DFT results

[HSE06@PBE] wurtzite ZnTe (P6_3mc, no. 186), neutral missing tellurium atom, 36-atom supercell: computed widest gap near the Fermi level = 2.083 eV, computed gap between filled and empty levels = 2.083 eV [lab value: ZnTe (P63mc): band gap = 2.3 eV (nanostructure, micro-photoluminescence of single nanowires at room temperature)]
[DFT (PBEsol)] ordered Ag2Se0.5Te0.5 (Pc, no. 7), neutral missing silver atom (site 1 of 4), 24-atom supercell: computed gap between filled and empty levels = 0.000 eV
[r²SCAN+D3(BJ)] MgCdZnO3 (P3m1), Cl substituting for O (site 5 of 6), 1 in 18 (remark: doubtful): substitution energy = 1.94 eV
[DFT-LDA] SnAs (I4/mmm, no. 139): volume = 22.7 Å³ per atom